Computed values

crystal; symmetry; case; theory; remark; result; experiment
orthorhombic ErV2SiC; Cmcm; -; DFT (PBE); -; formation energy -0.49 eV/atom; -
cubic TiTaRu2; Fm-3m; -; PET-MAD-S 1.6 (machine-learned potential); -; "shear modulus (Hill average) 84.55 GPa; Young's modulus (Hill average) 217.3 GPa; elastic constant C11 271.4 GPa; elastic constant C12 117.1 GPa; elastic constant C44 89.88 GPa; Poisson's ratio (Hill average) 0.285"; -
CdZn7S8; P3m1; +1.8% shear strain between [0001] and [1-100]; Stillinger-Weber (force field); -; "energy relative to the unstrained cell 0.483 meV/atom; shear stress 0.423 GPa"; -
hexagonal Zr3Co3Ge2Si; P-62m; -; PET-OMat-S (machine-learned potential); without LO-TO splitting; highest zone-center phonon frequency 329 cm-1; -
monoclinic BaZrAl8; C2/m; ε_[010] = +3.6%, uniaxial; MACE-MPA-0 (machine-learned potential); -; volume 21.0 Å³/atom; -
In3Ag5O4; Cm; -; AM05; doubtful: the gap is so narrow that the bands may be crossed or inverted; theoretical smallest direct gap 0.318 eV; -
orthorhombic W2TeO9; Cmmm; ε_[100] = -2.4%, uniaxial; PET-OMat-S (machine-learned potential); -; "energy relative to the unstrained cell 9.815 meV/atom; uniaxial stress, positive in tension -8.550 GPa"; -
Ge2P2Te; -; 2D form, in-plane εxx = εyy = +1.2%; MACE-MPA-0 (machine-learned potential); without LO-TO splitting; highest zone-center phonon frequency 314 cm-1; -
tetragonal BaSrZr2O6; P4/mmm; -; DFT (PBE); doubtful: it includes the strain energy of another functional's geometry; formation energy -3.26 eV/atom; -
rhombohedral AuAlAsI; R3m; -; SCAN; -; volume 27.3 Å³/atom; -
tetragonal SrBaTi2O6; P4/mmm; -; DFT (PBEsol); -; theoretical band gap 1.83 eV; Ba0.5Sr0.5TiO3 (alloy, Pm-3m): optical gap 3.05 eV (film, spin-coated at 5500 rpm on Si(100), annealed 850 C, reflectance Tauc plot)
hexagonal PtMoS2Te2; P-6m2; -; PBE+D3(BJ); -; formation energy -0.08 eV/atom; -
orthorhombic NaSi2N3; Cmc21; ε_[010] = -2.4%, uniaxial; DFT (PBEsol); -; static dielectric constant 8.3; -
orthorhombic SnHfS3; Pnma; uniaxial ε_[010] = -3%, ε⊥ = 0; HSEsol; -; theoretical band gap 1.31 eV; -
tetragonal BaPd2Bi2; P4/mmm; -; LAK; -; formation energy -0.49 eV/atom; -
tetragonal Sr2TiRuO6; I4/m; -; DFT (PBE); -; volume 12.2 Å³/atom; -
cubic zirconium diselenide; Fm-3m; -; DFT-LDA; doubtful; density of states within about 0.2 eV of the Fermi level 0.526 states/eV per atom; -
BiSbTe3; -; 2D form, in-plane εxx = εyy = -3%; DFT (PBEsol); -; lowest optical phonon at the zone centre (negative if imaginary) 43.03 cm⁻¹; -
NbOI2; C2; -2% uniaxial strain along [001]; MACE-MPA-0+D3(BJ) (machine-learned potential); -; volume 27.3 Å³/atom; -
monoclinic MgMn7Cr4O16; C2; -; PBE+U; -; net magnetic moment 0.18 μB/atom; -
trigonal GaInAsSb; P3m1; -; RPBE; -; volume 30.7 Å³/atom; -
hexagonal CoPt; P63/mmc; FM spin arrangement; DFT (PBEsol); -; net magnetic moment 1.12 μB/atom; CoPt (CuAu type, P4/mmm): saturation moment per atom 1 μB (0 K, ordered state)
wurtzite aluminum nitride; P63mc; +0.75% equibiaxial strain in (0001); MEAM (force field); -; volume 10.5 Å³/atom; unstrained AlN (P63mc): volume 10.43 Å³/atom (diffraction)
BaTiO3; R-3; -; rigid-ion Morse (force field); -; volume 14.9 Å³/atom; BaTiO3 (R3m): volume 12.83 Å³/atom (diffraction)
tetragonal GeSc2Se2Te2; I-4m2; -1.6% equibiaxial strain in (001); r2SCAN meta-GGA; -; "lattice constant a 5.581 Å; lattice constant c 11.62 Å; density 5.282 g/cm³; mean distance to the nearest neighbour 2.777 Å; shortest distance from Te to its first shell of neighbours 2.791 Å; longest distance from Te to its first shell of neighbours 2.952 Å"; -
Ru2IrNiSi8; P2/m; -; r2SCAN meta-GGA; -; "shortest distance from Si to its first shell of neighbours 2.327 Å; longest distance from Si to its first shell of neighbours 2.971 Å"; -
tetragonal HfTi2N3; I4/mmm; +1.2% equibiaxial strain in (100); SevenNet-0 (machine-learned potential); -; "energy relative to the unstrained cell 3.837 meV/atom; mean in-plane stress, positive in tension 4.954 GPa"; -
triclinic TaNb2WO8; P-1; uniaxial ε_[010] = -3%, ε⊥ = 0; DFT (PBEsol); -; "density of states within about 0.4 eV of the Fermi level 0.407 states/eV per atom; energy relative to the unstrained cell 13.59 meV/atom; uniaxial stress, positive in tension -13.29 GPa"; -
beta-gallium nitride; -; -; GW (G0W0 from PBE); -; theoretical smallest direct gap 2.769 eV; band gap 3.28 eV (zinc blende, direct)
Mn3FeNi12; P4/mmm; +4.5% biaxial strain in the (001) plane; DFT-LDA; -; volume 10.6 Å³/atom; -
hexagonal MoReS4; P-6m2; -; r2SCAN meta-GGA; -; net magnetic moment 0.15 μB/atom; -
monoclinic Ni4SiGe3; Pm; -; r2SCAN meta-GGA; -; "shortest distance from Si to its first shell of neighbours 2.259 Å; longest distance from Si to its first shell of neighbours 2.425 Å"; -